Computed values

Task: estimate the WC result for Cu2 Ga1 S4 V1 [I4̄].
Answer: largest single-site spin moment (m_max) 1.877 Bohr magnetons

Task: estimate the SevenNet-l3i5 (machine-learned potential) result for Au3 Hf1 Rh1 Ti1 [P4mm].
Answer: cell volume per atom 17.4 Å³ per atom

Q: What does PBEsol give for Ag2 Mg1 O4 Si1 [I4̄] (P = 2 GPa)?
A: The cell volume per atom is 12.6 Å³ per atom.

Q: What does HSE06 give for Co3 Ge2 Si2 Zr1 [Pm] (remark: doubtful: it relaxed to a cell whose proportions differ from the given one's by over 8%)?
A: The cell volume per atom is 13.6 Å³ per atom.

Task: estimate the LDA result for S6 Sn2 W1 [C2/m].
Answer: DOS near EF (about ±0.2 eV) 0.525 states/eV per atom

Task: estimate the HISS result for Zr2TiCo2Si3 [Cmc21].
Answer: cell volume per atom 14.5 Å³ per atom

Task: estimate the MACE-MPA-0 (machine-learned potential) result for Hg3 Mg1 S1 Te3 [R3m].
Answer: cell volume per atom 34.1 Å³ per atom

Task: estimate the TASK result for Al2 Au1 Li1 Se4 [I4̄2m] (remark: doubtful).
Answer: mh* (harmonic average over directions) 0.948 m_e

Q: What does M06-HF give for Al2 Cu4 Ga1 In1 S8 [Amm2]?
A: The calculated VBM–CBM gap is 7.84 eV.

In the lab, unstrained Si3 U1 (Pm-3m) shows a band gap of 0 eV (a metal, no gap).
Task: estimate the HSE06 result for Si3 U1 [Pm3̄m] (biaxial ε∥ = +1%, (001) plane).
Answer: calculated VBM–CBM gap 0.00 eV

Q: What does GLLB-SC give for K2NiF4-type Rb2ZnF4 [I4/mmm]?
A: The effective mass of electrons is 0.64 m_e.

Q: What does PET-OMat-S (machine-learned potential) give for Sc3RhCo2 [P4/mmm]?
A: The cell volume per atom is 15.8 Å³ per atom.

Q: What does non-SCC DFTB+LJ (tight binding) give for C₁₆H₃₀Si₂ [P1̄]?
A: The calculated minimum direct energy gap is 4.259 eV.

Q: What does PBEsol give for Ir1 Mn1 Ni1 V1 [Pmmm] (remark: doubtful)?
A: The orbital moment of the most magnetic element is 0.024 Bohr magnetons, the Hill-averaged shear modulus GH is 146.9 GPa, the Young's modulus (Voigt–Reuss–Hill average) is 366.5 GPa, the Poisson's ratio νH in the Hill approximation is 0.247, the polycrystalline longitudinal elastic wave velocity vl is 5.955 km s⁻¹ and the polycrystalline shear wave velocity is 3.450 km s⁻¹.

Q: What does PBE0@PBE give for HfZr3O8 [P-4m2]?
A: The calculated VBM–CBM gap is 6.90 eV.

Q: What does HISS give for Ag2 Mg1 Pd5 [I4/mmm]?
A: The calculated VBM–CBM gap is 0.00 eV.

Q: What does PET-MAD-S 1.6 (machine-learned potential) give for Ag3 Au2 Ca2 [C2/m]?
A: The formation enthalpy is -0.45 eV/atom.

Task: estimate the sX-LDA result for NiAs-type IrSn (P = 12 GPa).
Answer: DOS near EF (about ±0.2 eV) 0.277 states/eV per atom and average band velocity magnitude at EF 10.24 10⁵ m/s

Task: estimate the r2SCAN result for BaMg5Hg2 [Immm].
Answer: calculated VBM–CBM gap 0.00 eV

Q: What does r2SCAN give for Cu1 F1 Se1 Sr1 [P4/nmm] (biaxial ε∥ = +1.5%, (001) plane)?
A: The out-of-plane strain ε⊥ for the (001) orientation is -1.695 %.

Task: estimate the PBEsol result for Co1 Ge2 [P4₂/mnm].
Answer: cell volume per atom 16.3 Å³ per atom

Task: estimate the HSE06 result for Hf1 Li2 Na2 O2 S2 [C2/m].
Answer: formation enthalpy -1.93 eV/atom

Q: What does PBEsol give for CrRh12Zn3 [P4/mmm] (on the lattice of CrPt12Zn3)?
A: The magnetization M is 0.07 μB per atom.

Q: What does vdW-DF-C09 give for Hf1 Pt1 S8 Sn2 [P3m1]?
A: The mh* (harmonic average over directions) is 1.865 m_e.

Q: What does N12 give for Co3 Ni2 Pt1 W2 [Pmm2]?
A: The DOS near EF (about ±0.2 eV) is 0.807 states/eV per atom.

Task: estimate the PBEsol result for Ag2 Au5 [R3̄m].
Answer: mass density 16.87 g/cm3, mean NN distance 2.867 Å, lattice parameter a 2.882 Å, c lattice constant 49.30 Å and average nearest-neighbor distance at the 12-coordinate Au site 2.882 Å

Q: What does SOGGA give for Se2 Te4 Zr3 [P3̄m1] ((0001) in-plane biaxial strain of -2.25%, no out-of-plane cell relaxation)?
A: The DOS near EF (about ±0.2 eV) is 0.310 states/eV per atom.

Experiment gives unstrained O2 Pb1 (tetragonal, P42/mnm) a density of 9.37 g/cm³.
Q: What does r2SCAN give for O2 Pb1 [I4₁/amd] (biaxial ε∥ = +1%, (100) plane)?
A: The c lattice constant is 10.86 Å, the mass density is 8.172 g/cm3, the mean NN distance is 2.169 Å, the smallest first-neighbour distance of oxygen is 2.168 Å, the d_max from O to its first coordination shell is 2.196 Å and the out-of-plane strain ε⊥ for the (100) orientation is -0.789 %.

Q: What does PET-OMat-S (machine-learned potential) give for Ga3 La1 Mg4 [P4/mmm]?
A: The Hill-averaged shear modulus GH is 32.69 GPa, the Young's modulus (Voigt–Reuss–Hill average) is 80.41 GPa, the c11 is 89.52 GPa, the c12 is 29.07 GPa, the c13 is 30.63 GPa and the c33 is 86.82 GPa.

Task: estimate the r2SCAN result for Cu2AlBS4 [C2].
Answer: photon energy at which the absorption coefficient reaches 10 μm⁻¹ 3.207 eV, reflectivity at 589 nm 23.10 %, n(589 nm) 2.851, extinction coefficient κ (λ = 589 nm) 0.000, n(193 nm) 2.664 and extinction coefficient κ (λ = 193 nm) 1.101

Task: estimate the TASK result for Rb2 Sb1 Sc1 Se4 [P2/m].
Answer: effective mass of electrons 0.40 m_e

Q: What does TASK give for Ga1 O4 V1 [Cmmm]?
A: The effective mass of electrons is 0.87 m_e.